According to PBEsol, tetragonal SrTiO3 (I4/mcm) (+1% axial strain in the [001] direction) has a mean atomic volume of 11.8 Å³ per atom. Experiment gives unstrained SrTiO3 (I4/mcm) a volume of 11.84 Å³/atom (diffraction). At the PBEsol level, orthorhombic In4Al2Sb3As3 (Pmm2) shows a mean atomic volume of 29.4 Å³ per atom. According to PBEsol, Ni4Hg3Si3 (Pm) has a ΔHf of -0.19 eV/atom. According to r²SCAN, hexagonal ZrWN2 (P-6) (-3% equibiaxial strain in (0001)) has a mean atomic volume of 11.3 Å³ per atom.